DFT results

DFT-LDA run on Al2TeSe [#160] (remark: without LO-TO splitting) finished: highest optical phonon frequency at Γ = 442 1/cm
r²SCAN run on Li2PdIn [#216] (remark: without LO-TO splitting) finished: highest optical phonon frequency at Γ = 374 1/cm
SevenNet-0 (machine-learned potential) run on LaBiAl2O6 [P4/mmm] (remark: without LO-TO splitting) finished: highest optical phonon frequency at Γ = 680 1/cm
PET-OMAD-S (machine-learned potential) run on KNbH3 [#221], biaxially strained by +2% in the (111) plane (remark: without LO-TO splitting) finished: highest optical phonon frequency at Γ = 1344 1/cm
GFN1-xTB (tight binding) run on WS3 [Pm-3m], +3% biaxial strain in the (001) plane (remark: without LO-TO splitting) finished: highest optical phonon frequency at Γ = 435 1/cm
MACE-MPA-0 (machine-learned potential) run on B20 CoSi, biaxially strained by +1.2% in the (001) plane (remark: without LO-TO splitting) finished: highest optical phonon frequency at Γ = 406 1/cm [measured: unstrained CoSi (B20 cubic, P213): highest zone-centre phonon = 423.4 cm⁻¹ (single crystal, 40 K, inelastic neutron scattering)]
MEAM (force field) run on 3C-SiC, -0.5% axial strain in the [001] direction (remark: without LO-TO splitting) finished: highest optical phonon frequency at Γ = 1144 1/cm [measured: unstrained SiC (3C (zinc blende), F-43m): highest zone-centre phonon = 797.5 cm⁻¹ (292 K, FTIR reflectance)]
GGA-PBEsol run on Ba4AlGa3Si4H4 [#156], same cell size and shape as Sr4AlGa3Si4H4 (remark: without LO-TO splitting) finished: highest optical phonon frequency at Γ = 1248 1/cm